| crystal | symmetry | system | method | remark | highest Γ-point phonon frequency [cm^-1] | expt. |
|---|---|---|---|---|---|---|
| cubic Laves phase HfW2 | - | - | GGA-PBE | without LO-TO splitting | 263 | - |
| CdGeO3 | R-3c | -2% biaxial strain in the (0001) plane | GGA-PBEsol | without LO-TO splitting | 762 | - |
| rhombohedral antimony | - | +2.25% (0001) biaxial strain, out-of-plane dimension fixed | WC | without LO-TO splitting | 136 | unstrained Sb (A7 (Sb-I), R-3m): highest zone-centre phonon 149.8 cm⁻¹ (300 K, Raman spectroscopy) |
| Zn2NCl | P3m1 | (0001) in-plane biaxial strain of +1% | DFT-LDA | without LO-TO splitting | 626 | - |
| titanium monosilicide | Cmmm | +2% strain along [010], no Poisson relaxation | GGA-PBE | without LO-TO splitting | 343 | - |
| Ti2Pt2SiGe | P-4m2 | -3.6% strain along [100], no Poisson relaxation | r²SCAN | without LO-TO splitting | 358 | - |
| SbInSe2Te | - | sheet | PBE+D3 | without LO-TO splitting | 191 | - |
| SnSSe | P2/m | +3% strain along [001], no Poisson relaxation | PBE+D3(BJ) | without LO-TO splitting | 294 | - |
| In4P2AsSb | P-4m2 | (001) in-plane biaxial strain of -1.5% | GFN1-xTB (tight binding) | without LO-TO splitting | 342 | - |
| Cs2SnI6 | Fm-3m | - | GGA-PBEsol | without LO-TO splitting | 158 | - |
| hcp rhenium | - | -0.8% uniaxial deformation along [1-100] | GGA-PBE | without LO-TO splitting | 118 | - |
| In6NAs5 | P3m1 | - | MACE-MPA-0 (machine-learned potential) | without LO-TO splitting | 509 | - |
| BaAl2ZrO6 | R32 | - | MACE-MPA-0 (machine-learned potential) | without LO-TO splitting | 730 | - |
| post-perovskite gallium oxide | - | - | GGA-PBEsol | without LO-TO splitting | 630 | Ga2O3 (beta, monoclinic, C2/m): highest zone-centre phonon 767.3 cm⁻¹ (293 K, polarized micro-Raman) |
| WC-type molybdenum mononitride | P-6m2 | (0001) in-plane biaxial strain of +0.8% | GGA-PBEsol | without LO-TO splitting | 505 | - |
| Ga3AlN4 | P3m1 | - | r²SCAN | without LO-TO splitting | 779 | - |
| Co4GeAs | P-6m2 | - | SevenNet-0 (machine-learned potential) | without LO-TO splitting | 249 | - |
| alumina | R3m | - | SevenNet-l3i5+D3(BJ) (machine-learned potential) | without LO-TO splitting | 834 | Al2O3 (corundum, R-3c): highest zone-centre phonon 751 cm⁻¹ (ceramic, Raman backscattering) |
| sodium iron arsenide | P4/nmm | +2% strain along [001], no Poisson relaxation | GGA-PBE | doubtful; without LO-TO splitting | 295 | unstrained NaFeAs (P4/nmm): highest zone-centre phonon 281 cm⁻¹ (single crystal, polarised Raman scattering) |
| Mn3Ge | Pm-3m | on the lattice of Ni3Ge | GGA-PBEsol | without LO-TO splitting | 340 | - |
| hcp ruthenium | - | (0001) in-plane biaxial strain of -0.5% | EAM (force field) | without LO-TO splitting | 320 | - |
| MgZnO2 | P3m1 | -1.5% biaxial strain in the (0001) plane | GGA-PBE | without LO-TO splitting | 528 | - |
| RuCo2Si6 | P-3m1 | - | r²SCAN | without LO-TO splitting | 395 | - |
| K2Sb2Al2O7 | P-3m1 | +1.2% shear strain between [1-100] and [0001] | GGA-PBEsol | without LO-TO splitting | 987 | - |
| Cr3AlN | Pm-3m | - | DFT-LDA | without LO-TO splitting | 701 | - |
| InGaS3 | R32 | - | GGA-PBEsol | without LO-TO splitting | 348 | - |
| cubic cadmium telluride | - | (001) in-plane biaxial strain of -0.75% | PBEsol+D3 | without LO-TO splitting | 152 | unstrained CdTe (F-43m): highest zone-centre phonon 141 cm⁻¹ (Raman scattering) |
| rock-salt silver bromide | Fm-3m | +1% (111) biaxial strain, out-of-plane dimension fixed | r²SCAN | without LO-TO splitting | 77 | unstrained AgBr (Fm-3m): highest zone-centre phonon 85 cm⁻¹ (25 K, far-infrared reflection) |
| thorium diantimonide | P4/nmm | (110) in-plane biaxial strain of +1.5% | r²SCAN | without LO-TO splitting | 141 | - |
| ScBi2FeO6 | R3 | - | MACE-MPA-0 (machine-learned potential) | without LO-TO splitting | 601 | - |
| Ti2TaNbCo8 | R3m | - | MACE-MPA-0 (machine-learned potential) | without LO-TO splitting | 356 | - |
| Sr2CoWS6 | Fm-3m | - | PET-OMat-S (machine-learned potential) | without LO-TO splitting | 427 | - |